According to PBEsol, LaPtGe (space group Fdd2, orthorhombic) has a calculated band gap of 0.00 eV. Measurements on LaPtGe (I41md) find a band gap of 0 eV (a metal, no gap).
At the B1WC level, molybdenum dinitride (MoN2) (space group P-6m2, hexagonal) shows a calculated band gap of 1.66 eV.
At the HSE06 level, Cd2SnGeP4 (space group I-4, tetragonal) shows a calculated band gap of 1.41 eV.
According to AM05+U, Sr4Pt (space group P2/m, monoclinic) has a calculated band gap of 0.00 eV.
At the BLYP level, Al5P3AsSb (space group R3m, rhombohedral) shows a calculated band gap of 0.58 eV.
At the r²SCAN level, BaSn2O3 (space group C2/c) (+1.5% shear strain between [001] and [010]) shows a calculated band gap of 1.35 eV.
According to HSE06, Sc2B (space group R-3m, rhombohedral) (in the unit cell of Y2B) has a calculated band gap of 0.00 eV.
At the r²SCAN+rVV10 level, MgCd3Zn2O6 (space group P3m1, trigonal) shows a calculated band gap of 0.40 eV.
At the HSE06 level, ScGaAlN3 (space group I4mm, tetragonal) shows a calculated band gap of 1.97 eV.
At the HSE06 level, beta-WSnO4 shows a calculated band gap of 4.97 eV. When it is measured, the optical gap is 2.91 eV (β, powder, microcubes).
According to HSE06, HfPtNi2 (space group P4/mmm, tetragonal) has a calculated band gap of 0.00 eV.
According to QSGW, LiSc2BiO6 (space group R3, rhombohedral) has a calculated band gap of 4.72 eV.
According to PBEsol, CsInW2O8 (space group P-3m1) (-1% biaxial strain in the (10-10) plane) has a calculated band gap of 4.64 eV.
At the HSE06 level, NaLaSn2O6 (space group R3, rhombohedral) shows a calculated band gap of 3.82 eV.
At the PBEsol+D3 level, Ag2GaAlS4 (space group I-4, tetragonal) shows a calculated band gap of 1.63 eV.
According to HSE06, Au2InBS4 (space group I-4, tetragonal) has a calculated band gap of 1.04 eV.